Calculated properties

| formula | symmetry | system | method | result | measured |
|---|---|---|---|---|---|
| RbNa2VO4 | I-42m | - | hybrid DFT (HSE06) | theoretical smallest direct band-gap energy Eg,dir 5.51 eV | - |
| Al5W8Ta2 | Cmmm, no. 65 | - | DFT-PBE | net magnetization 0.00 μB per atom | - |
| V3N2 | R-3c, no. 167 | - | DFT (r2SCAN) | modulus of rigidity (G) 136.9 GPa; Young's modulus E 356 GPa | - |
| KLiWO4 | P63 | - | hybrid DFT (HSE06) | theoretical smallest direct band-gap energy Eg,dir 6.20 eV; density 3.85 g/cm3; energy above the convex hull of competing phases 12 meV/atom | - |
| FeB4 | Pnnm | - | DFT (r2SCAN) | volume 7.1 Å3/atom | volume 7.28 Å³/atom (diffraction) |
| LiCa3Ag2As3 | Amm2 | - | DFT-PBE | density 4.89 g/cm3; energy above the convex hull of competing phases -10 meV/atom; cohesive energy of the solid 3.26 eV per atom | - |
| Co2Sr3O5I2 | C2/m, no. 12 | - | DFT (r2SCAN) | theoretical energy gap 0.29 eV | - |
| MgAsBr2 | P-3m1, no. 164 | - | r2SCAN+rVV10 | volume 26.3 Å3/atom | - |
| Al2Fe3Th | Cmmm, no. 65 | - | r2SCAN with spin-orbit coupling in second variation | orbital contribution μL to the moment of the most magnetic atom in r²SCAN 0.055 μ_B | - |
| Pd2V | Immm, no. 71 | - | DFT (r2SCAN) | net magnetization 0.00 μB per atom | - |
| V5Mn4Cu | P4/mmm | - | DFT (r2SCAN) | E_f -0.11 eV per atom | - |
| Zn2IrSr | R-3m, no. 166 | - | DFT (r2SCAN) | E_f -0.32 eV per atom | - |
| CeCl2F | C2/c, no. 15 | - | DFT (r2SCAN) | density 4.08 g/cm3; energy above the convex hull of competing phases 9 meV/atom; cohesive energy of the solid 5.12 eV per atom | - |
| gamma-lead tetragermanate | - | - | hybrid DFT (HSE06) | theoretical energy gap 5.30 eV | - |
| Na2CN2 | C2/m | - | DFT (r2SCAN) | modulus of rigidity (G) 24 GPa; Young's modulus E 61 GPa | - |
| CsCl-type AlOs | - | - | DFT-PBE | theoretical energy gap 0.00 eV | band gap 0 eV (a metal, no gap) |
| Pt4K2Ge2F | R-3m, no. 166 | - | DFT (r2SCAN) | density 9.31 g/cm3; energy above the convex hull of competing phases 25 meV/atom; cohesive energy of the solid 4.65 eV per atom; N(EF) 0.28 per eV per atom | - |
| CoCs2O3 | Cmcm, no. 63 | element: Co | PBEsol+U+V (U and V by linear response) | maximum local magnetic moment (PBEsol+U+V) 2.78 μ_B | - |
| Hf2ICl5 | Amm2 | - | DFT (r2SCAN) | density 4.37 g/cm3; energy above the convex hull of competing phases 30 meV/atom; cohesive energy of the solid 4.37 eV per atom | - |
| NiCoMn2Sb2 | P-4m2, no. 115 | - | DFT-PBE | density 7.78 g/cm3; energy above the convex hull of competing phases 10 meV/atom; cohesive energy of the solid 3.96 eV per atom; N(EF) 0.39 per eV per atom | - |
| Sr3FeOsO7 | I4mm | - | r2SCAN+U | maximum local moment m_max 3.84 μ_B; μ0M 0.00 T | - |
| CrWP2 | P63/mmc, no. 194 | - | DFT (r2SCAN) | E_f -0.51 eV per atom | - |
| SrAgSn | P63/mmc | - | DFT (r2SCAN) | volume 28.9 Å3/atom | - |
| AgSnSe2 | R-3m | - | HSEsol | density 7.21 g/cm3; energy above the convex hull of competing phases 13 meV/atom | AgSnSe2 (cubic, Fm-3m): density 6.97 g/cm³ |